Computed values

Calculations on lacunar spinel GaV4Se8 (F-43m) with DFT-PBE yield a unit-cell parameter a of 10.240 angstrom. Experimentally, it has a = 10.135 Å (diffraction).
Calculations on triclinic ZnMoO4 with DFT-r2SCAN yield a unit-cell parameter a of 6.955 angstrom, a unit-cell edge length b of 8.341 angstrom, a c lattice constant of 9.695 angstrom, a lattice angle α of 96.59 degrees, a ∠(a, c) of 107.03 degrees and a unit-cell parameter γ of 101.72 degrees.
With optB86b-vdW, we obtain for perovskite EuMnO3 a unit-cell parameter a of 5.394 angstrom, a unit-cell edge length b of 7.619 angstrom and a c lattice constant of 5.388 angstrom. When it is measured, a = 5.866, b = 7.448, c = 5.34 Å (diffraction, on the paper's own axes).
With DFT-PBEsol, we obtain for L21-Ni2TiAl a unit-cell parameter a of 5.828 angstrom. In experiments on it, a = 5.87 Å (Cu2AlMn type (L21)).
With revPBE, we obtain for cubic RbCaF3 a unit-cell parameter a of 4.590 angstrom. Experimentally, RbCaF3 (Pm-3m) has a = 4.452 Å (cubic perovskite, X-ray powder diffraction).
Calculations on rock-salt ZrN (Fm-3m) with DFT (LDA) yield a unit-cell parameter a of 4.525 angstrom. In the lab, it shows a = 4.577 Å (fcc).
With vdW-DF-cx, we obtain for SrB6 (Pm-3m) a unit-cell parameter a of 4.188 angstrom. In experiments on SrB6 (Pm-3m), a = 4.2 Å (CaB6 type (D21)).
Calculations on Ba2SmInTe5 (Cmc2_1) with HSE06+D3 yield a unit-cell parameter a of 4.505 angstrom, a unit-cell edge length b of 19.807 angstrom and a c lattice constant of 13.930 angstrom. When it is measured, a = 4.535, b = 20.151, c = 14.086 Å (153 K, diffraction, on the paper's own axes).
Calculations on Ba2ZnV2O8 (P21/c) with vdW-DF2 yield a unit-cell parameter a of 8.114 angstrom, a unit-cell edge length b of 16.594 angstrom, a c lattice constant of 6.313 angstrom and a ∠(a, c) of 90.43 degrees.
With r²SCAN+D4, we obtain for Ba2InSbSe5 (Cmc2_1) a unit-cell parameter a of 4.308 angstrom, a unit-cell edge length b of 19.093 angstrom and a c lattice constant of 13.203 angstrom. In the lab, it shows a = 4.305, b = 18.968, c = 13.034 Å (153 K, X-ray diffraction, on the paper's own axes).
Calculations on Cs2Hg3S4 (Ibam) with LAK yield a unit-cell parameter a of 6.398 angstrom, a unit-cell edge length b of 12.068 angstrom and a c lattice constant of 14.626 angstrom. Experimentally, Cs2Hg3S4 (Ibam) has a = 6.278, b = 11.601, c = 14.431 Å (293 K, diffraction, on the paper's own axes).
Calculations on A15 Zr3Au (Pm-3n) with BLYP yield a unit-cell parameter a of 5.601 angstrom. In the lab, it shows a = 5.482 Å (A15).
With BLYP, we obtain for Ag5SbS4 (Cmc2_1) (remark: it relaxed far from the starting structure) a unit-cell parameter a of 7.674 angstrom, a unit-cell edge length b of 13.365 angstrom and a c lattice constant of 10.296 angstrom. When Ag5SbS4 (Cmc21) is measured, a = 7.833, b = 12.458, c = 8.527 Å (diffraction, on the paper's own axes).
With DFT (LDA), we obtain for Ni2TaAl (Fm-3m) a unit-cell parameter a of 5.866 angstrom. Experiment gives it a = 5.949 Å (Cu2MnAl type).
With vdW-DF2, we obtain for CsMnBr3 (P6_3/mmc) a unit-cell parameter a of 7.808 angstrom and a c lattice constant of 6.624 angstrom. In the lab, CsMnBr3 (P63/mmc) shows a = 7.609 Å (CsNiCl3 type).
Calculations on TbIG (Tb3Fe5O12) with r²SCAN+D3 yield a unit-cell parameter a of 12.345 angstrom. In experiments on Tb3Fe5O12 (Ia-3d), a = 12.45 Å (garnet).
Calculations on rock-salt UO with B3LYP yield a unit-cell parameter a of 5.028 angstrom. In the lab, it shows a = 4.93 Å (NaCl type, 298 K).
With BEEF-vdW, we obtain for BaCuSeF (P4/nmm) a unit-cell parameter a of 4.306 angstrom and a c lattice constant of 9.268 angstrom. Measurements on it find a = 4.239, c = 9.122 Å.
Calculations on Cr2AlC MAX phase with SCAN yield a unit-cell parameter a of 2.846 angstrom and a c lattice constant of 12.735 angstrom. Experimentally, it has a = 2.86, c = 12.8 Å.
With DFT (LDA), we obtain for wurtzite-stannite Cu2CdSiS4 a unit-cell parameter a of 7.463 angstrom, a unit-cell edge length b of 6.326 angstrom and a c lattice constant of 6.131 angstrom. Experiment gives Cu2CdSiS4 (Pmn21) a = 7.609, b = 6.481, c = 6.249 Å (single crystal, 296 K, single-crystal XRD, on the paper's own axes).
With DFT-PBEsol, we obtain for Ce3Ga3Ge2O10S3 (P-62c) a unit-cell parameter a of 10.063 angstrom and a c lattice constant of 7.328 angstrom.
Calculations on Ba2V4Te3O18 (C2/c) with r²SCAN+D4 yield a unit-cell parameter a of 19.777 angstrom, a unit-cell edge length b of 5.598 angstrom, a c lattice constant of 14.767 angstrom and a ∠(a, c) of 98.99 degrees.
Calculations on CePt (Cmcm) with DFT (LDA) yield a unit-cell parameter a of 3.777 angstrom, a unit-cell edge length b of 10.845 angstrom and a c lattice constant of 4.297 angstrom. Experimentally, it has a = 3.884, b = 10.845, c = 4.516 Å (diffraction, on the paper's own axes).
Calculations on Hg3AsS4Br (P6_3mc) with vdW-DF3-opt2 yield a unit-cell parameter a of 7.518 angstrom and a c lattice constant of 9.215 angstrom. Experiment gives Hg3AsS4Br (P63mc) a = 7.43, c = 9.364 Å (hexagonal).
Calculations on corundum-type Mg4Ta2O9 (P-3c1) with revPBE+D3 yield a unit-cell parameter a of 5.170 angstrom and a c lattice constant of 14.028 angstrom. Experimentally, it has a = 5.165, c = 14.046 Å (diffraction).
With MS2, we obtain for Ca10Ge16B6O51 (Pba2) a unit-cell parameter a of 15.103 angstrom, a unit-cell edge length b of 26.356 angstrom and a c lattice constant of 4.729 angstrom.
Calculations on Er3Al5O12 (Ia-3d) with vdW-DF-cx yield a unit-cell parameter a of 11.956 angstrom. When it is measured, a = 11.98 Å (garnet).
With LAK, we obtain for HfAu (P4/nmm) a unit-cell parameter a of 3.530 angstrom and a c lattice constant of 6.459 angstrom. When it is measured, a = 3.46 Å (TiCu type (B11)).
Calculations on NaAl11O17 (P63/mmc) with DFT-PBEsol yield a unit-cell parameter a of 5.611 angstrom and a c lattice constant of 22.626 angstrom. In experiments on it, a = 5.594, c = 22.53 Å (β alumina, nonstoichiometric, 29% excess soda).
Calculations on Li2SiO3 (Cmc21) with AM05 yield a unit-cell parameter a of 9.426 angstrom, a unit-cell edge length b of 5.415 angstrom and a c lattice constant of 4.690 angstrom. As measured, it has a = 9.394, b = 5.404, c = 4.649 Å (298 K, diffraction, on the paper's own axes).
Calculations on vulcanite CuTe (Pmmn) with DFT-r2SCAN yield a unit-cell parameter a of 3.274 angstrom, a unit-cell edge length b of 3.984 angstrom and a c lattice constant of 7.372 angstrom. As measured, it has a = 3.155, b = 4.092, c = 6.956 Å (diffraction, on the paper's own axes).
With rev-vdW-DF2, we obtain for Mo2S3 (P21/m) a unit-cell parameter a of 6.108 angstrom, a unit-cell edge length b of 3.189 angstrom, a c lattice constant of 8.616 angstrom and a ∠(a, c) of 102.56 degrees.